compound, symmetry, case, experiment, functional, remark, result
tetragonal Al₃Sn, "I4/mmm, #139", -, -, r2SCAN, -, ΔHf 0.23 eV/atom
CdSiSeTe2, -, "sheet, two layers, turned 180°, Te over Te", -, rSCAN, doubtful, DOS within ~0.2 eV of EF 0.345 states/eV per atom
CoCl2, -, "sheet, two layers, parallel, Cl over a deeper Cl", -, rev-vdW-DF2, -, unit-cell parameter a 3.476 Å; mean nearest-neighbour distance 2.415 Å; thickness between the outermost atoms 8.422 Å; centre-to-centre interlayer spacing 5.732 Å
MoS2, -, "sheet, two layers, parallel, S over a hollow", -, non-SCC DFTB+LJ (tight binding), -, calculated direct band gap 2.202 eV
hexagonal MoRe₃, "P6̄m2, #187", -, -, LDA, doubtful: it includes the strain energy of another functional's geometry, ΔHf 0.13 eV/atom
SnSeTe, -, isolated sheet, -, LDA, doubtful, electron work function 5.57 eV
TaS2, -, "sheet, two layers, parallel, S over a deeper S", -, r2SCAN+D3(BJ), -, electron work function 5.13 eV
kesterite-type copper zinc tin sulfide, -, -, formation enthalpy = -467.6 kJ/mol, MS2, doubtful: it includes the strain energy of another functional's geometry, ΔHf -0.43 eV/atom
tetragonal germanium oxide (GeO₂), "I4₁/amd, #141", -, "GeO2 (rutile, P42/mnm): optical gap = 5.35 eV (direct-allowed transition)", HSE06, -, calculated band gap 4.30 eV
carbon (C), -, "isolated sheet, bilayer, parallel stacking, C over C", -, PBE, -, calculated band gap 0.00 eV
monoclinic NaAgIn₂Se₄, "Pc, #7", 2/2 SL, -, PET-OMat-S+D3(BJ) (machine-learned potential), -, ΔHf -0.56 eV/atom
hafnium disulphide (HfS₂), -, "isolated sheet, bilayer, parallel stacking, S over S", -, PBE+D3(BJ), -, calculated band gap 1.10 eV
tungsten disulphide (WS₂), -, "isolated sheet, two monolayers stacked with a 180° twist, sulfur above tungsten", -, PBE+D3(BJ), -, unit-cell parameter a 3.157 Å; mean nearest-neighbour distance 2.409 Å; thickness between the outermost atoms 9.238 Å; centre-to-centre interlayer spacing 6.086 Å
Al₂SeS, -, isolated sheet, -, HSEsol, -, calculated band gap 2.77 eV
CsVI3, P63/mmc, -, -, PBEsol, -, net magnetization 0.60 Bohr magnetons per atom
tungsten telluride (WTe₂), -, isolated sheet, -, PBE, -, ionisation energy 4.68 eV
tetragonal Hf₂Ti₂CN, "I4̄m2, #119", 1/1 SL, -, PBEsol, -, mean atomic volume 14.3 Å^3/atom
wurtzite cadmium(II) sulfide, "P6₃mc, #186", -, "electron mass = 0.205 m_e (wurtzite, single crystal, exciton magneto-absorption)", PBE, -, effective mass of electrons 0.12 m_e
monoclinic PtPdSi₂, "P2₁/m, #11", -, -, MACE-MPA-0 (machine-learned potential), -, mean atomic volume 15.0 Å^3/atom
trigonal MoWS₃Se, "P3m1, #156", 1/1 SL, -, LDA, doubtful, effective mass of electrons 0.54 m_e
monoclinic Ta₂W₂CN, "P2/m, #10", -, -, r2SCAN, -, DOS within ~0.4 eV of EF 0.441 states/eV per atom
hexagonal V₂GaN, "P6₃/mmc, #194", -, -, PET-MAD-S 1.6 (machine-learned potential), doubtful: it relaxed to a cell whose proportions differ from the given one's by over 8%, mean atomic volume 11.3 Å^3/atom
rhombohedral Al₂PAs, "R3m, #160", -, -, WC, -, reciprocal of the direction-averaged inverse hole effective mass 0.278 m_e; polycrystalline shear modulus in the Voigt-Reuss-Hill approximation 42.26 GPa; VRH Young's modulus 107.2 GPa; second-order elastic constant C11 141.9 GPa; second-order elastic constant C12 49.43 GPa; second-order elastic constant C13 40.49 GPa
TiSnSe4, I-4, 1 + 1 superlattice, -, SevenNet-l3i5 (machine-learned potential), -, Debye temperature derived from elastic moduli 113.6 K
CoNi2Cu3, P3m1, -, -, WC, -, calculated band gap 0.00 eV
monoclinic CeYCu₂Zn₂P₄, "Pm, #6", 1/1 SL, -, LDA, -, DOS within ~0.4 eV of EF 0.570 states/eV per atom; spin polarization near EF 66.96 %; maximum local spin moment 0.669 μB
InGaSb2, P-4m2, 3 + 3 superlattice, -, PET-OMat-S (machine-learned potential), -, polycrystalline shear modulus in the Voigt-Reuss-Hill approximation 21.73 GPa; VRH Young's modulus 55.08 GPa; isotropic Poisson ratio (VRH) 0.268; Vickers hardness HV from an empirical formula 3.281 GPa; polycrystalline longitudinal sound velocity 3.577 km/s; transverse wave speed cT in a polycrystalline solid 2.015 km/s
Bi2Te3, -, "sheet, two layers, turned 180°, Te over a deeper Te", -, LDA, doubtful, conduction band minimum below the vacuum level 4.61 eV
LaYRh2As2, Pmm2, 2 + 2 superlattice, -, LAK, doubtful: it includes the strain energy of another functional's geometry, ΔHf -1.18 eV/atom
orthorhombic Cd₂MgZnSeTe₃, "Pmm2, #25", 2/2 SL, -, PBE, -, mean atomic volume 32.3 Å^3/atom
trigonal HfSTe, "P3m1, #156", -, -, rev-vdW-DF2, -, DOS within ~0.4 eV of EF 0.184 states/eV per atom
monoclinic Na₂BiSbS₃Te, "Cm, #8", 3/3 SL, -, LDA, -, reciprocal of the direction-averaged inverse hole effective mass 0.833 m_e